First-principles data

compound & space group & case & method & remark & result & experiment \\
\hline
tetragonal Pt$_3$Pd$_3$Ta$_2$Mg$_4$ & P4/mmm, No. 123 & - & DFT (PBEsol) & - & density of states N(E) averaged over approximately E$_F$ ± 0.4 eV 0.438 states/eV per atom; Voigt–Reuss–Hill shear modulus 67.16 GPa; E$_{VRH}$ 174.6 GPa; elastic tensor component C$_{11}$ 220.4 GPa; elastic tensor component C$_{12}$ 103.6 GPa; elastic tensor component C$_{13}$ 123.6 GPa & - \\
BiNb2Te3 & P-3m1 & - & rev-vdW-DF2 & - & density of states N(E) averaged over approximately E$_F$ ± 0.4 eV 0.864 states/eV per atom & - \\
WSb2 & Pa-3 & - & DFT (PBEsol) & - & density of states N(E) averaged over approximately E$_F$ ± 0.4 eV 1.399 states/eV per atom; structural energy difference relative to the Pnnm form 449.3 meV atom⁻¹ & - \\
trigonal Y$_2$SrS$_3$ & P$\bar{3}$m1, No. 164 & ordered, space group P3m1, 17% unlike pairs & HSE06 hybrid DFT & doubtful: a label or description may not fit the structure that was computed & density of states N(E) averaged over approximately E$_F$ ± 0.4 eV 0.277 states/eV per atom & - \\
orthorhombic Ni$_4$Ru$_5$Nb$_3$ & Pmmm, No. 47 & (100) biaxial strain, ε$_∥$ = -3%, ε$_⊥$ = 0 & r²SCAN+rVV10+SOC & - & density of states N(E) averaged over approximately E$_F$ ± 0.4 eV 0.714 states/eV per atom; ΔE vs. the undeformed cell 48.82 meV atom⁻¹; mean biaxial stress (tension positive) -21.09 GPa & - \\
hexagonal Cu$_3$Mg$_2$Ge & P6$_3$/mmc, No. 194 & - & OFR2 & - & density of states N(E) averaged over approximately E$_F$ ± 0.4 eV 0.229 states/eV per atom & - \\
Ni5Cu3In4 & P3m1 & - & DFT (PBEsol) & - & density of states N(E) averaged over approximately E$_F$ ± 0.4 eV 0.557 states/eV per atom & - \\
tetragonal SnGa$_3$Ag$_2$Sc$_6$ & I4mm, No. 107 & - & DFT (PBEsol) & - & density of states N(E) averaged over approximately E$_F$ ± 0.4 eV 0.766 states/eV per atom & - \\
tetragonal Pd$_{11}$Zr$_9$ & I4/m, No. 87 & at p = 16 GPa & r2SCAN meta-GGA & - & density of states N(E) averaged over approximately E$_F$ ± 0.4 eV 0.759 states/eV per atom & - \\
trigonal Si$_9$C$_7$ & P3m1, No. 156 & lattice parameters set to Ge$_9$C$_7$ values & TM & doubtful: a control may not isolate what it is meant to, or may not be quite as described & density of states N(E) averaged over approximately E$_F$ ± 0.4 eV 0.174 states/eV per atom & - \\
CrTa4NbGe6 & P2/m & - & DFT-LDA & - & density of states N(E) averaged over approximately E$_F$ ± 0.4 eV 0.675 states/eV per atom; degree of spin polarisation around E$_F$ 9.80 %; maximum atom-resolved spin moment 2.683 Bohr magnetons & - \\
rhombohedral Ni$_9$ScMg$_2$ & R$\bar{3}$m, No. 166 & - & DFT (PBEsol) & - & density of states N(E) averaged over approximately E$_F$ ± 0.4 eV 1.047 states/eV per atom; degree of spin polarisation around E$_F$ -11.20 %; maximum atom-resolved spin moment 0.157 Bohr magnetons & - \\
orthorhombic InIrPdCa$_2$ & Pmmn, No. 59 & ordered, space group Pmmn, 100% unlike pairs & r2SCAN meta-GGA & - & density of states N(E) averaged over approximately E$_F$ ± 0.4 eV 0.435 states/eV per atom; relative energy vs. the Pmmn ordering with 0% heteroatomic pairs 18.81 meV atom⁻¹ & - \\
trigonal NbZr$_2$Hf$_2$S$_{10}$ & P3m1, No. 156 & (0001) biaxial strain, ε = -0.5% & HSE06+D3(BJ) & - & density of states N(E) averaged over approximately E$_F$ ± 0.4 eV 0.127 states/eV per atom & - \\
trigonal In$_3$Ag$_2$Ni$_6$Pd & P3m1, No. 156 & - & r2SCAN meta-GGA & - & density of states N(E) averaged over approximately E$_F$ ± 0.4 eV 0.768 states/eV per atom & - \\
orthorhombic Mo$_3$TaS$_8$ & Imm2, No. 44 & - & rVV10 & - & density of states N(E) averaged over approximately E$_F$ ± 0.4 eV 0.286 states/eV per atom & - \\
tetragonal Nb$_5$Ge$_3$ & I4/mcm, No. 140 & (100) biaxial strain, ε = -0.5% & HSE06 hybrid DFT & - & density of states N(E) averaged over approximately E$_F$ ± 0.4 eV 0.343 states/eV per atom; ΔE vs. the undeformed cell 1.095 meV atom⁻¹; mean biaxial stress (tension positive) -2.143 GPa & - \\
trigonal TiNb$_2$Ba$_3$O$_9$ & P$\bar{3}$m1, No. 164 & at p = 20 GPa & HSE06 hybrid DFT & - & density of states N(E) averaged over approximately E$_F$ ± 0.4 eV 0.182 states/eV per atom & - \\
Si8Ge3C3Sn2 & Pm & at 1.5 GPa & SCAN+rVV10 & - & density of states N(E) averaged over approximately E$_F$ ± 0.4 eV 0.103 states/eV per atom & - \\
Pt2PdNi4 & C2/m & no spin & DFT-LDA & - & density of states N(E) averaged over approximately E$_F$ ± 0.4 eV 2.043 states/eV per atom & - \\
cubic Cr$_2$P & Fm$\bar{3}$m, No. 225 & - & LDA+U+SOC & - & density of states N(E) averaged over approximately E$_F$ ± 0.4 eV 0.598 states/eV per atom; maximum atom-resolved spin moment 3.146 Bohr magnetons; largest magnitude of the atomic orbital moment μ$_L$ 0.007 Bohr magnetons & - \\
TaCu6Al5 & Cmmm & - & r²SCAN+rVV10+SOC & - & density of states N(E) averaged over approximately E$_F$ ± 0.4 eV 0.360 states/eV per atom & - \\
orthorhombic Al$_8$Pt$_2$Rh$_3$Ir$_3$ & Fmm2, No. 42 & ordered, space group Fmm2, 43% unlike pairs & MS1 & - & density of states N(E) averaged over approximately E$_F$ ± 0.4 eV 0.260 states/eV per atom & - \\
Cr2GaN & R3m & spins alternating (11-20) planes & vdW-DF-C09 & - & density of states N(E) averaged over approximately E$_F$ ± 0.4 eV 0.817 states/eV per atom; maximum atom-resolved spin moment 1.396 Bohr magnetons & Cr2GaN (P63/mmc): ordered moment 1.56 μB (for Cr, 6 K, neutron powder diffraction) \\
trigonal RuBa$_3$Sb$_2$O$_6$ & P$\bar{3}$m1, No. 164 & - & DFT-LDA & - & density of states N(E) averaged over approximately E$_F$ ± 0.4 eV 0.382 states/eV per atom & - \\
Zn5Ir6Al & Immm & -2% uniaxial strain along [100] & HSE06 hybrid DFT & - & density of states N(E) averaged over approximately E$_F$ ± 0.4 eV 0.368 states/eV per atom; ΔE vs. the undeformed cell 5.320 meV atom⁻¹; tension-positive uniaxial stress -6.081 GPa & - \\
tetragonal PdGaAu$_2$Zr$_8$ & P422, No. 89 & - & rMS-RPBEl & - & density of states N(E) averaged over approximately E$_F$ ± 0.4 eV 1.237 states/eV per atom & - \\
orthorhombic MoVSi & Pnma, No. 62 & lattice parameters set to HfMoSi values & WC & - & density of states N(E) averaged over approximately E$_F$ ± 0.4 eV 0.963 states/eV per atom & - \\